Calculated properties

RbCu2VS4 [#40]; vdW-DF2; theoretical band gap 1.01 eV; vs measured: band gap = 1.45 eV (optical measurement)
NiSO4 [#63]; hybrid DFT (HSE06) (remark: in its own antiferromagnetic order); net moment 0.00 μB/atom
tetragonal scheelite BiVO4 [I41/a]; DFT (r2SCAN); energy of formation -2.12 eV/atom
GdFeO3 [#62]; RPBE; bulk modulus 151 GPa; vs measured: bulk modulus = 182.9 GPa (orthorhombic perovskite, single crystal, high-pressure single-crystal X-ray diffraction)
monoclinic EuPO4; optB88-vdW; net moment 1.00 μB/atom
CaZn2 [Imma]; r²SCAN0; isotropic shear modulus 27.6 GPa; isotropic Young's modulus 69.3 GPa; isotropic Poisson's ratio 0.255; elastic constant C11 118 GPa; elastic constant C12 10.3 GPa; elastic constant C13 31.2 GPa
alpha-KNO3 [Pnma]; HSE06+D3; volume 15.4 Å³/atom; vs measured: volume = 15.96 Å³/atom (298 K, diffraction)
cubic Gd2O3, on the r2SCAN structure; hybrid DFT (HSE06); theoretical band gap 5.15 eV; vs measured: band gap = 5.4 eV (at an unstated temperature)
rhombohedral Bi2Te3 [#166]; vdW-DF-cx; bulk modulus 32 GPa; vs measured: bulk modulus = 28.1 GPa (powder, equation-of-state fit below 3.2 GPa)
NiAs-type PtSn; rVV10; lattice constant a 4.226 Å; lattice constant c 5.583 Å; vs measured: a = 4.1, c = 5.43 Å (NiAs type)
NdB6 [Pm-3m]; DFT (PBE); lattice constant a 4.135 Å; vs measured: a = 4.11 Å (CaB6 type (D21))
3C-SiC [F-43m]; revPBE (remark: without LO-TO splitting); top optical phonon 769 cm-1; vs measured: highest zone-centre phonon = 797.5 cm⁻¹ (3C (zinc blende), 292 K, FTIR reflectance)